Calculated properties

With DFT-r2SCAN, we obtain for LaGaSe₂ (P2₁) (P = 4 GPa) (remark: without LO-TO splitting) a maximum zone-center phonon frequency (no LO-TO splitting) of 237 1/cm. With DFT-PBEsol, we obtain for TiRu2RhAl2 (P4mm) (remark: without LO-TO splitting) a maximum zone-center phonon frequency (no LO-TO splitting) of 374 1/cm. Calculations on AlPSe₄ (I-4) with PET-OMAD-S (machine-learned potential) (remark: without LO-TO splitting) yield a maximum zone-center phonon frequency (no LO-TO splitting) of 419 1/cm. Calculations on Hf₂Sn₃S₁₀ (P-3m1) with r2SCAN+D3(BJ) (remark: without LO-TO splitting) yield a maximum zone-center phonon frequency (no LO-TO splitting) of 366 1/cm. Calculations on Ni₂CuGa₃ (P-3m1) with DFT-r2SCAN (remark: without LO-TO splitting) yield a maximum zone-center phonon frequency (no LO-TO splitting) of 223 1/cm. With DFT-PBEsol, we obtain for NaSr₂O₆I (R-3) (remark: without LO-TO splitting) a maximum zone-center phonon frequency (no LO-TO splitting) of 712 1/cm. When NaSr2O6I (P21/c) is measured, the highest zone-centre phonon is 722 cm⁻¹ (powder, Raman). With DFT-PBEsol, we obtain for ordered Mg₀.₅Zn₀.₅Se₀.₇₅Te₀.₂₅ (Cm) (remark: without LO-TO splitting) a maximum zone-center phonon frequency (no LO-TO splitting) of 301 1/cm. Calculations on ordered SrNiRuSi₁.₅Ge₀.₅ (C2) ((001) biaxial strain, ε = -1.5%) with PET-OMat-S (machine-learned potential) (remark: without LO-TO splitting) yield a maximum zone-center phonon frequency (no LO-TO splitting) of 407 1/cm.